Simulation summary

PBE run on ordered Si0.5Ge0.5 in Cm, monoclinic, +2% biaxial strain parallel to (001) finished: calculated energy gap = 0.22 eV; vs measured: Si0.5Ge0.5 (alloy, amorphous): optical gap 1.43 eV (film, hydrogenated a-Si,Ge:H, about 50 at.% Ge, magnetron sputtered, Tauc plot)
HSEsol run on cubic PbZrO3 in Pm-3m, cubic finished: calculated energy gap = 3.38 eV
HSE06@PBE run on wurtzite BAs finished: calculated energy gap = 1.81 eV; vs measured: BAs (cubic (zinc blende), F-43m): band gap 1.82 eV (single crystal, 300 K, UV-visible absorption)
PBE+D3(BJ) run on In3PSb2 in I-4m2, tetragonal, +0.5% biaxial strain parallel to (001) finished: calculated energy gap = 0.00 eV
LDA+SOC run on Al4P2AsSb in Pmm2, orthorhombic, at 2 gigapascals finished: calculated energy gap = 0.33 eV
LDA run on Y6PbSn in P4/mmm, tetragonal finished: calculated energy gap = 0.00 eV
r²SCAN run on HfZrVN3 in P3m1, trigonal, -0.8% biaxial strain parallel to (0001) (remark: doubtful) finished: calculated energy gap = 0.00 eV
TPSS run on ZrNbRu2Si2 in Pm, monoclinic finished: calculated energy gap = 0.00 eV